[PBE] TiVC2(11-20) [R-3m, No. 166], thickness t = 7.5 Å: theoretical band-gap energy = 0.00 eV
[HSE06@PBE] SnGeSSe [P21/m, No. 11], isolated sheet, 1 ML: theoretical band-gap energy = 1.47 eV
[r2SCAN+D3(BJ)] ordered Sn0.5Ge0.5S2 [I41/a, No. 88], isolated sheet, 3L: theoretical band-gap energy = 1.52 eV
[HSE06@PBE] InGaS3 [Cm], (010) surface, 3.8 Å film: theoretical band-gap energy = 3.29 eV; vs measured: bulk InGaS3 (P61): band gap = 2.73 eV (imaging spectroscopic ellipsometry)
[LDA] ordered InTe0.5Se0.5 [Cm, No. 8], isolated sheet, 1 ML: theoretical band-gap energy = 1.29 eV
[PBE0@PBE] ZrO2 [P42/nmc], (100) surface, 5.4 Å film: theoretical band-gap energy = 5.26 eV; vs measured: bulk ZrO2 (tetragonal, P42/nmc): band gap = 5.8 eV
[r2SCAN+SOC] ordered Zr0.5Ti0.5Se2 [P2/m, No. 10]: theoretical band-gap energy = 0.00 eV
[PBE0@PBE] layered α-lithium aluminate(11-20), thickness t = 4.2 Å: theoretical band-gap energy = 4.90 eV
[r2SCAN+rVV10] BaSrIrO4 [I4mm, No. 107]: theoretical band-gap energy = 0.00 eV
[HSE06@PBE] Al3P2As [P3m1], (11-20) surface, 7.8 Å film: theoretical band-gap energy = 1.96 eV
[PBE] GaAl5As6 [Pm, No. 6]: theoretical band-gap energy = 1.51 eV
[LDA] ScGe (scandium monogermanide) [Cmcm, No. 63], (0 0 1) slab, thickness t = 11.2 Å: theoretical band-gap energy = 0.00 eV
[HSEsol] TiGe2O6(0 0 1) [C2, No. 5], thickness t = 11.6 Å: theoretical band-gap energy = 5.28 eV
[r2SCANh] Zn4SSe3 [R3m], (11-20) surface, 9.8 Å film: theoretical band-gap energy = 3.12 eV
[r2SCAN] Ag2S (silver sulfide) [Cmcm, No. 63]: theoretical band-gap energy = 1.58 eV; vs measured: Ag2S (α): band gap = 0.9 eV (bulk, approximate)
[HSE06@PBE] Li2O (lithium oxide) [Fm-3m, No. 225], (1 1 0) slab, thickness t = 13.1 Å: theoretical band-gap energy = 4.86 eV; vs measured: bulk Li2O (Fm-3m): band gap = 8.0 eV (single crystal)
[LDA] ordered WS1.5Se0.5 [Cm, No. 8], isolated sheet, 2L: theoretical band-gap energy = 1.22 eV
[PBE] CuAlI4 [C2/m, No. 12], isolated sheet, 1 ML: theoretical band-gap energy = 0.40 eV
[HSEsol] rutile titanium dioxide(1 0 0) [P42/mnm, No. 136], thickness t = 11.5 Å: theoretical band-gap energy = 3.54 eV; vs measured: bulk TiO2 (rutile, P42/mnm): band gap = 3.1 eV (nominal reported gap)
[vdW-DF-cx] TiSiO4 [Cmmm]: theoretical band-gap energy = 1.06 eV
[HSE06@PBE] Hf2ZrS4Se2 [C2/m], sheet, 1 layer: theoretical band-gap energy = 1.80 eV
[PBEsol] Sr2ZnN2 [Fmmm] (remark: doubtful: it relaxed to a cell whose proportions differ from the given one's by over 8%): theoretical band-gap energy = 0.77 eV
[HSE06@PBE] rock-salt barium oxide(0 0 1) [Fm-3m, No. 225], thickness t = 13.7 Å: theoretical band-gap energy = 3.35 eV; vs measured: bulk BaO (rocksalt, Fm-3m): band gap = 4.0 eV
[HSE06] HfZr2S6 [P-3m1]: theoretical band-gap energy = 0.65 eV